First-principles data

ordered LaI1.5Cl1.5 (Cm)
functional: HSE06 hybrid DFT
calculated E_g^dir: 3.28 eV
calculated energy gap including spin-orbit interaction: 2.95 eV

GaAl2N3 (Cm)
functional: HSE06 hybrid DFT
calculated E_g^dir: 4.72 eV
experimental value: GaAl2N3 (alloy, P63mc): band gap = 4.87 eV (film, optical transmittance and reflectance)

PbFCl-type CaBrF (P4/nmm)
functional: HSE06 hybrid DFT
calculated E_g^dir: 6.61 eV

wurtsalt ZnZrN2
functional: HSE06 hybrid DFT
calculated E_g^dir: 3.93 eV
calculated energy gap including spin-orbit interaction: 3.20 eV

MgIn2SnN4 (I-42m)
functional: HSE06 hybrid DFT
calculated E_g^dir: 1.31 eV
calculated energy gap including spin-orbit interaction: 1.30 eV

FeGaO4 (P21/c)
functional: HSE06 hybrid DFT
calculated E_g^dir: 1.13 eV

Ag2BeSiO4 (Pca21)
functional: HSE06 hybrid DFT
calculated E_g^dir: 2.33 eV
calculated energy gap including spin-orbit interaction: 2.31 eV
calculated density: 5.87 g/cc
E_compound − E_competing phases: 33 meV per atom

Ba3Ga2N4 (Pnna)
functional: HSE06 hybrid DFT
calculated E_g^dir: 2.74 eV
calculated energy gap including spin-orbit interaction: 2.62 eV

NiTi4V7O28 (R3)
functional: HSE06 hybrid DFT
calculated E_g^dir: 2.34 eV

Zn2NBr (Pna21)
functional: HSE06 hybrid DFT
calculated E_g^dir: 3.35 eV
calculated energy gap including spin-orbit interaction: 3.30 eV
experimental value: band gap = 3.28 eV

BaSrMgTeO6 (F-43m)
functional: HSE06 hybrid DFT
calculated E_g^dir: 4.34 eV
calculated density: 6.08 g/cc
E_compound − E_competing phases: 10 meV per atom

VO2(B) (C2/m)
functional: HSE06 hybrid DFT
calculated E_g^dir: 1.76 eV
calculated density: 4.07 g/cc
E_compound − E_competing phases: -28 meV per atom
experimental value: density = 4.05 g/cm³ (VO2(B))

TlBrCl (Fmm2)
functional: HSE06 hybrid DFT
calculated E_g^dir: 3.20 eV

KNaGdTaO5 (P4/nmm)
functional: HSE06 hybrid DFT
calculated E_g^dir: 4.86 eV

Ag2HgGeSe4 (I-4)
functional: HSE06+D3
calculated E_g^dir: 0.90 eV
calculated energy gap including spin-orbit interaction: 0.80 eV
calculated density: 6.55 g/cc
E_compound − E_competing phases: 15 meV per atom

MgInPSe (R3m)
functional: HSE06 hybrid DFT
calculated E_g^dir: 1.96 eV
calculated energy gap including spin-orbit interaction: 1.91 eV

HgInAlO4 (Imma)
functional: HSE06 hybrid DFT
calculated E_g^dir: 2.08 eV

LiMgAs (F-43m)
functional: r2SCAN+rVV10
calculated E_g^dir: 2.39 eV

Ba6ZrNb4O18 (R-3m)
functional: HSE06 hybrid DFT
calculated E_g^dir: 4.47 eV
calculated energy gap including spin-orbit interaction: 4.45 eV
calculated density: 6.28 g/cc
E_compound − E_competing phases: -4 meV per atom

NdGaTe2 (P21/m)
functional: HSE06 hybrid DFT
remark: 4f levels left out
calculated E_g^dir: 1.36 eV
calculated energy gap including spin-orbit interaction: 1.21 eV

Ba2Cu2O3 (C2/m)
functional: HSE06 hybrid DFT
calculated E_g^dir: 3.63 eV

Li4GeO4 (Cmcm)
functional: HSE06 hybrid DFT
calculated E_g^dir: 6.22 eV
calculated energy gap including spin-orbit interaction: 6.21 eV
calculated density: 3.19 g/cc
E_compound − E_competing phases: -30 meV per atom

ordered In0.25Ga0.75N (Cm)
functional: HSE06 hybrid DFT
calculated E_g^dir: 2.18 eV
experimental value: In0.25Ga0.75N (alloy, wurtzite, P63mc): band gap = 2.71 eV (film, spectroscopic ellipsometry)

NaMgBO3 (C2/c)
functional: HSE06 hybrid DFT
calculated E_g^dir: 5.70 eV